Simulation summary

| Formula | Symmetry | System | Method | Remark | Result | experiment |
|---|---|---|---|---|---|---|
| HfCrN (hafnium chromium nitride) | No. 129 | Fe_Cr defect, 1/8 substitution | DFT (r2SCAN) | doubtful: the cells may be in different spin or electronic states, so their differences needn't come from the stated change | near-Fermi-level density of states (DOS, window half-width ≈ 0.4 eV) 0.342 states/eV per atom; net magnetic moment of the simulation cell (spin only) 3.109 μ_B | - |
| Ti6CoNi5 intermetallic | No. 12 | - | DFT (r2SCAN) | - | ρ 6.539 g/cc; mean NN distance 2.441 Å; a 4.976 Å; b 13.47 Å; c 4.960 Å; β (conventional cell) 102.2 ° | - |
| triclinic BiO4Ta | - | Lu_Ta defect (site 1 of 2), 1/4 substitution | hybrid DFT (HSE06) | - | calculated largest energy gap near the Fermi level 2.278 eV; calculated occupied-unoccupied gap 1.907 eV | undoped BiO4Ta (P-1): band gap 2.77 eV (powder, UV-visible diffuse reflectance) |
| V2AlN (vanadium aluminum nitride) | No. 194 | - | hybrid DFT (HSE06) | - | near-Fermi-level density of states (DOS, window half-width ≈ 0.4 eV) 0.503 states/eV per atom | - |
| BaLaBi intermetallic | No. 139 | - | MACE-MPA-0 (machine-learned potential) | without LO-TO splitting | highest optical phonon frequency at Γ 84 1/cm | - |
| Zr8Bi intermetallic | No. 139 | Bi_i^0 defect, 27-atom supercell | DFT (LDA) | - | near-Fermi-level density of states (DOS, window half-width ≈ 0.4 eV) 1.118 states/eV per atom | - |
| GeHfS | No. 129 | Al_Ge defect, 1/8 substitution | SevenNet-l3i5 (machine-learned potential) | - | substitution energy 0.1 eV | - |
| SSb6Te8 | No. 8 | - | rVV10 | - | bulk modulus 34 GPa | - |